With DFT-HSE06, we obtain for Ba2GaTaO6 (P4/mmm) a calculated minimum direct band gap of 3.122 eV. Experimentally, unstrained Ga0.5In0.5As (alloy, F-43m) has a band gap of 0.81 eV. With r²SCAN0, we obtain for InGaAs2 (P3m1) (on the lattice of InGaP2) a calculated minimum direct band gap of 1.686 eV. Experiment gives In2Ge2O7 (C2/m) a band gap of 4.43 eV. Calculations on cubic indium germanate with revPBE yield a calculated minimum direct band gap of 1.558 eV. With DFT (LDA), we obtain for ordered Al0.5In0.5GaO3 (R3) a calculated minimum direct band gap of 2.789 eV. With WC, we obtain for GeTiO4 (P312) (+1% biaxial strain in the (0001) plane, other dimensions held) a calculated minimum direct band gap of 4.078 eV. With GW (G0W0 from PBE), we obtain for ScYO3 (P3m1) a calculated minimum direct band gap of 5.761 eV. With DFT-HSE06, we obtain for ordered Sn0.5Si0.5O2 (P-6m2) (on the lattice of GeSiO4) a calculated minimum direct band gap of 6.068 eV. Calculations on SnSi3O8 (C2/m) (-3% uniaxial strain along [010]) with HSE06@PBE yield a calculated minimum direct band gap of 5.715 eV. With HSE06@PBE, we obtain for SnGe2Te3 (Cm) (-3% biaxial strain in the (100) plane) a calculated minimum direct band gap of 0.497 eV. With HSEsol, we obtain for ordered PbZr0.5Ti0.5O3 (I4mm) (-2% biaxial strain in the (100) plane) a calculated minimum direct band gap of 3.556 eV. With DFT-HSE06, we obtain for LiFeN (P63mc) (-0.75% uniaxial strain along [0001]) a calculated minimum direct band gap of 1.512 eV. Calculations on a two-dimensional crystal of ordered GeTe0.75S0.25 with MS2 yield a calculated minimum direct band gap of 1.002 eV. When unstrained Ru2Si3 (high-temperature, P-4c2) is measured, the band gap is 0.44 eV (thermal gap). With HSE06@PBE, we obtain for tetragonal Ru2Si3 (P-4c2) (-4.5% uniaxial strain along [001], other dimensions held) a calculated minimum direct band gap of 0.669 eV. Experiment gives unstrained CuScO2 (3-layer polytype, R-3m) an optical gap of 3.88 eV (powder, UV-vis absorption spectra). With DFT-HSE06, we obtain for copper scandium oxide (R-3m) (on the lattice of CuInO2) a calculated minimum direct band gap of 3.814 eV. With DFT-PBEsol, we obtain for Li2SrNb2O7 (Cmcm) (-1.5% uniaxial strain along [010]) a calculated minimum direct band gap of 1.787 eV. Calculations on ordered Cd0.5Zn0.5S (P-4m2) (+1.5% biaxial strain in the (001) plane) with PBE+D3(BJ) yield a calculated minimum direct band gap of 1.531 eV. Calculations on ordered YIn0.5Ga0.5O3 (P-6m2) with DFT (LDA) yield a calculated minimum direct band gap of 2.602 eV. With HSE06@PBE, we obtain for ZnSn3O4 (P4mm) (at 3 GPa) a calculated minimum direct band gap of 2.235 eV. Calculations on Ga2AlP3 (P63mc) with HSE06@PBE yield a calculated minimum direct band gap of 2.439 eV. Calculations on Ga5InN6 (P-3m1) with DFT-r2SCAN yield a calculated minimum direct band gap of 1.382 eV. Calculations on CdZn5O6 (Cm) (-1.5% biaxial strain in the (010) plane) with HSE06@PBE yield a calculated minimum direct band gap of 2.083 eV. With DFT-r2SCAN, we obtain for MgZnSe2 (R3m) a calculated minimum direct band gap of 2.236 eV. With GW (G0W0 from LDA), we obtain for RbNaHI (P4mm) (+2% uniaxial strain along [001]) a calculated minimum direct band gap of 5.644 eV. Calculations on ordered Hf0.5Zr0.25Ti0.25O2 (Pmm2) with RPBE yield a calculated minimum direct band gap of 2.351 eV. With DFT (LDA), we obtain for InGa2Al3N6 (Cm) (+1% uniaxial strain along [001]) a calculated minimum direct band gap of 1.978 eV. As measured, Mg0.5Zn0.5O (alloy, P63mc) has a band gap of 4.5 eV (film). With GW (G0W0 from LDA), we obtain for ordered Mg0.5Zn0.5O (P3m1) a calculated minimum direct band gap of 3.867 eV. With HSE03, we obtain for ordered Cd0.25Mg0.75S0.25Te0.75 (Pmm2) a calculated minimum direct band gap of 2.059 eV. Calculations on HfZrO4 (Pmmn) (-1% biaxial strain in the (001) plane) with revTPSS yield a calculated minimum direct band gap of 4.421 eV. As measured, GaInO3 (β-Ga2O3 type, C2/m) has a band gap of 3.3 eV (approximate). With r²SCANh, we obtain for GaInO3 (R3) a calculated minimum direct band gap of 3.248 eV. With HSE06@PBE, we obtain for a two-dimensional crystal of germanium monosulfide (-0.5% biaxial strain in its plane) a calculated minimum direct band gap of 2.562 eV. Calculations on lead-tin yellow type I (Pb2SnO4) (P42/mbc) (at 2 GPa) with AM05 yield a calculated minimum direct band gap of 2.045 eV. Calculations on K2Zn6O7 (P42/mnm) (-0.75% biaxial strain in the (100) plane) with DFT-HSE06 yield a calculated minimum direct band gap of 2.508 eV.